{"formula": "monoclinic sodium silicide", "sg": "C2/c, no. 15", "case": "+1.6% (001) biaxial strain", "xc": "SevenNet-l3i5+D3(BJ) (machine-learned potential)", "cell volume per atom [Å3/atom]": 22.0, "lab value": "unstrained NaSi (C2/c): volume 24.23 Å³/atom (293 K, diffraction)"}
{"formula": "Ge3Sn", "sg": "P-4m2", "xc": "GFN1-xTB (tight binding)", "elastic stiffness constant C44 [GPa]": 33.38, "Poisson's ratio (Voigt–Reuss–Hill average)": 0.322, "Vickers hardness (empirical model) [GPa]": 4.203, "longitudinal acoustic velocity (polycrystalline average) [km/s]": 4.449, "aggregate shear-wave velocity VS [km/s]": 2.279, "elastic-constant Debye temperature TD [K]": 256.3}
{"formula": "Cd5S3Se2", "sg": "R3m", "case": "+2% biaxial strain in the (0001) plane", "xc": "PET-OMAD-S+D3(BJ) (machine-learned potential)", "lowest zone-centre optic mode frequency (negative when imaginary) [1/cm]": 23.91}
{"formula": "SnSi3Ge4", "sg": "Cm", "case": "-1.5% biaxial strain in the (100) plane", "xc": "PET-OMat-S (machine-learned potential)", "E(ε) − E(0) [meV per atom]": 5.262, "average in-plane normal stress (+ tensile, − compressive) [GPa]": -2.407}